Calculated properties

Q: What does PBEsol give for the (100) surface plane of Ca-Zn-Al compound CaZn2Al2 (I4/mmm) (film 4.1 angstroms in thickness)?
A: The surface energy per unit area is 1.17 J/m^2.

Q: What does SevenNet-l3i5 (machine-learned potential) give for H3GaNF3 (Aem2)?
A: The average volume per atom is 9.5 Å³/atom.
When H3GaNF3 (Aem2) is measured, the volume is 9.14 Å³/atom (diffraction).

Task: estimate the r2SCAN result for an O-on-P substitution (site 3 of 5) in TaNb7P8 (tantalum niobium phosphide) (Cmm2) (6.25% O doping).
Answer: electronic DOS in a window of about ±0.4 eV centered on the Fermi energy 0.272 states/eV per atom

Task: estimate the PBEsol result for MgLa2PtO6 (magnesium lanthanum platinum oxide) (P21/c).
Answer: formation energy -2.57 eV/atom

Q: What does r2SCAN give for the (100) surface plane of Sr-Cu compound Sr2Cu (I4/mmm) (film 9.5 angstroms in thickness)?
A: The E_vac − E_F is 2.95 eV.

Task: estimate the PBEsol result for Hg3Zn2Te5 (mercury zinc telluride) (I-4m2).
Answer: bulk modulus K 45 GPa

Q: What does r2SCAN give for CdZn3S3Se(010) (Cm) (film 5.9 angstroms in thickness)?
A: The CBM depth below vacuum is 3.49 eV.

Task: estimate the PBEsol result for Sc2VAsO8 (I-4m2).
Answer: median optical transition energy E_med 6.983 eV

Task: estimate the PBEsol result for Mo2P3As(010) (Cm) (film 9.4 angstroms in thickness).
Answer: E_vac − E_F 4.42 eV

Task: estimate the LDA result for the (110) surface plane of Co-Ni-Al compound Co4NiAl5 (P4/mmm) (film 8.0 angstroms in thickness).
Answer: calculated band gap E_g 0.00 eV

Q: What does HSE06 give for the (11-20) surface of CaTlSbCl6 (P312) (7.0 Å film)?
A: The E_vac − E_VBM is 7.44 eV.

Task: estimate the WC result for the (110) surface plane of Nb2Rh2InSb (niobium rhodium indium antimonide) (I-42d) (film 6.5 angstroms in thickness).
Answer: E_vac − E_F 4.01 eV

Q: What does PBEsol give for InAl2P2Sb(11-20) (P3m1) (film 8.1 angstroms in thickness)?
A: The E_vac − E_VBM is 4.96 eV.

Task: estimate the r2SCAN result for Ge2Si3C3 (Amm2).
Answer: electronic DOS in a window of about ±0.4 eV centered on the Fermi energy 0.106 states/eV per atom

Q: What does TM give for the (010) surface plane of CsBeBr3 (cesium beryllium bromide) (Cmc21) (film 21.4 angstroms in thickness) (remark: doubtful: the cells may differ in a second way, such as a distortion that only some of them made, so their differences needn't come from the stated change)?
A: The E_vac − E_VBM is 6.42 eV.

Task: estimate the PBEsol result for the (111) surface of Rb2RuI6 (Fm-3m) (6.4 Å film).
Answer: E_vac − E_F 5.31 eV

Task: estimate the PBEsol result for the Ag-Al compound Ag6Al (C2/m).
Answer: electronic DOS in a window of about ±0.4 eV centered on the Fermi energy 0.272 states/eV per atom

Task: estimate the HSE06 result for La2Co2B3C (P1) (remark: doubtful: the average over energy may be far from the value at the Fermi level itself, and can even change the other way).
Answer: electronic DOS in a window of about ±0.4 eV centered on the Fermi energy 0.294 states/eV per atom

Task: estimate the PET-OMat-S (machine-learned potential) result for a neutral Y vacancy (next to 3 As, 1 Ge and 2 S) in Y8GeAs4S3 (R-3m) (supercell size: 32 atoms, reference: pure elements).
Answer: formation enthalpy 3.95 eV

Task: estimate the HSE06 result for the Ca-Zn-Cu-Al compound Ca4ZnCu5Al2 (Amm2).
Answer: electronic DOS in a window of about ±0.4 eV centered on the Fermi energy 0.374 states/eV per atom and excess enthalpy over a mechanical mixture of P63/mmc Ca2Zn3Al and P63/mmc Ca2Cu3Al -3.025 meV atom⁻¹

Q: What does HSE06 give for Cd2HgZn2Te5 (Cm)?
A: The calculated largest gap near E_F is 1.095 eV and the calculated ε(lowest unoccupied) − ε(highest occupied) is 1.095 eV.

Q: What does CHGNet 0.3.0 (machine-learned potential) give for KNa3H4 (Pm-3m)?
A: The Hill-averaged shear modulus G_H is 9.62 GPa, the E_Hill is 25.81 GPa, the excess enthalpy over a mechanical mixture of Fm-3m KH and Fm-3m NaH is 32.20 meV atom⁻¹, the Poisson's ratio (Hill) is 0.342, the v_L (polycrystal) is 5.194 km/s and the isotropic aggregate V_S is 2.546 km/s.

Task: estimate the PBEsol result for Cd4HgSeTe4 (I-4).
Answer: bulk modulus K 43 GPa

Q: What does r2SCAN give for the (100) surface plane of La-Ru-Al compound La2Ru2Al (Immm) (film 8.0 angstroms in thickness)?
A: The electronic DOS in a window of about ±0.2 eV centered on the Fermi energy is 0.538 states/eV per atom.

Q: What does HISS give for the (110) surface plane of Ti-Ta-Mo compound TiTa4Mo5 (P4/mmm) (film 6.8 angstroms in thickness)?
A: The calculated band gap E_g is 0.00 eV.

Task: estimate the r2SCAN+SOC result for the (11-20) surface plane of HfTiInN (hafnium titanium indium nitride) (P-3m1) (film 7.9 angstroms in thickness) (remark: doubtful: it includes the strain energy of another functional's geometry).
Answer: surface energy per unit area 1.84 J/m^2

Task: estimate the r2SCAN result for YRhCd4 (F-43m).
Answer: bulk modulus K 93 GPa

Task: estimate the SOGGA result for Hf4ZrC4N (R3m).
Answer: electronic DOS in a window of about ±0.4 eV centered on the Fermi energy 0.158 states/eV per atom

Q: What does r2SCAN give for a sheet of W2S3Te (remark: doubtful)?
A: The CBM depth below vacuum is 4.36 eV.

Q: What does r2SCAN give for Ti substituting for Ga in In3GaP3As (Amm2) (1 in 4)?
A: The substitutional energy is 0.07 eV.

Q: What does r2SCAN give for a P-on-C substitution (next to 3 Hf and 3 Ti) in TiHf2C2N (P3m1) (on 1 of 8 sublattice sites)?
A: The substitutional energy is 1.07 eV.

Q: What does r2SCAN+SOC give for a Bi-on-Sb substitution (next to 2 Sb and 4 Sn) in SnSb3 (tin antimonide) (Pmm2) (on 1 of 24 sublattice sites) (remark: doubtful: the cells may differ in a second way, such as a distortion that only some of them made, so their differences needn't come from the stated change)?
A: The electronic DOS in a window of about ±0.4 eV centered on the Fermi energy is 0.442 states/eV per atom.